DFT results

AuCuIn2Te4 [I-42m], on the lattice of AgCuIn2Te4
functional: r²SCAN
theoretical energy band gap: 0.0 eV

SrZrAs2O8 [C2/m], at 4 gigapascals
functional: GGA-PBEsol
theoretical energy band gap: 3.6 eV

Al2Ga2PAs3 [Pmm2]
functional: HSE
theoretical energy band gap: 2.0 eV

Co2WSi3 [P-4m2]
functional: HISS+SOC
theoretical energy band gap: 0.7 eV

MgZn5S4Se2 [P3m1]
functional: GLLB-SC
theoretical energy band gap: 2.9 eV

ScZrRhCu [F-43m]
functional: PBEsol+DMFT
theoretical energy band gap: 0.0 eV

Hf2W3Mn [R-3m]
functional: HSE
theoretical energy band gap: 0.0 eV

Ca2TeF2 [I4/mmm]
functional: WC
theoretical energy band gap: 1.6 eV

zinc gallium oxide spinel
functional: HSE03
theoretical energy band gap: 4.1 eV

InGaP2 [P3m1], uniaxially strained by -1.5% along [1-100]
functional: GGA-PBEsol
theoretical energy band gap: 0.6 eV
measured: unstrained InGaP2 (phase not stated): band gap 1.8 eV

SnPb3C2Ge2 [Pmm2], +1.6% biaxial strain parallel to (001)
functional: LDA
theoretical energy band gap: 0.0 eV

SrIr5 [P6/mmm]
functional: r²SCAN
theoretical energy band gap: 0.0 eV

Cd5S4Se [R3m], at 4 gigapascals
functional: MGGAC
theoretical energy band gap: 1.9 eV

rhombohedral boron nitride, uniaxially strained by -1% along [11-20]
functional: OFR2
theoretical energy band gap: 4.1 eV
measured: unstrained BN (3-layer polytype, R3m): optical gap 5.95 eV (8 K, micro-photoluminescence)

Ta2NiIrPt2Zn2 [C222], +1.6% biaxial strain parallel to (001)
functional: SOGGA
theoretical energy band gap: 0.0 eV

YScIn2N4 [P4mm], -2% biaxial strain parallel to (001)
functional: HSE
theoretical energy band gap: 1.6 eV

MoW2Ru3Ni6 [C2/m]
functional: vdW-DF
theoretical energy band gap: 0.0 eV

SrRuPb2O6 [R-3]
functional: HISS
theoretical energy band gap: 0.0 eV

Pb2HgSn3Se6 [C2/m]
functional: HSE
theoretical energy band gap: 0.6 eV

Ca3S2Se [P-3m1], -3.6% biaxial strain in (10-10), no Poisson relaxation
functional: HSE
theoretical energy band gap: 2.9 eV

VInO2 [R-3m]
functional: HISS
remark: doubtful
theoretical energy band gap: 1.0 eV

Ti2ZnGe3 [Amm2], +1% biaxial strain in the (100) plane
functional: HSE12s
theoretical energy band gap: 0.0 eV

Hf3S2Se2Te2 [C2/m]
functional: LDA
theoretical energy band gap: 0.0 eV

TiTa2NbC4 [Pmm2]
functional: LDA
theoretical energy band gap: 0.0 eV

A15 V3Sn [Pm-3n], +0.5% biaxial strain in the (001) plane
functional: HSE
theoretical energy band gap: 0.0 eV
measured: unstrained V3Sn (Pm-3n): band gap 0 eV (a metal, no gap)

cubic CaZrO3 [Pm-3m]
functional: r²SCAN
theoretical energy band gap: 3.9 eV

Cd4Zn2Al [I4/mmm], lattice fixed to that of Au4Zn2Al
functional: mBEEF
theoretical energy band gap: 0.0 eV

MgCdS2 [P-4m2]
functional: LDA
theoretical energy band gap: 2.0 eV

V2S3Te [P3m1]
functional: rSCAN
theoretical energy band gap: 0.0 eV

hexagonal WSi2 [P6222], +1.6% uniaxial strain along [11-20]
functional: GGA-PBEsol
theoretical energy band gap: 0.0 eV
measured: WSi2 (hexagonal, P6222): band gap 0.4 eV (film, thermal gap from intrinsic region above 800 K, metastable phase, sheet resistivity vs temperature)

CdEr3N [Pm-3m]
functional: GGA-PBEsol
theoretical energy band gap: 0.0 eV

ε-Ti2N [P42/mnm], +1.5% uniaxial strain along [110], other dimensions held
functional: r2SCAN-L
theoretical energy band gap: 0.0 eV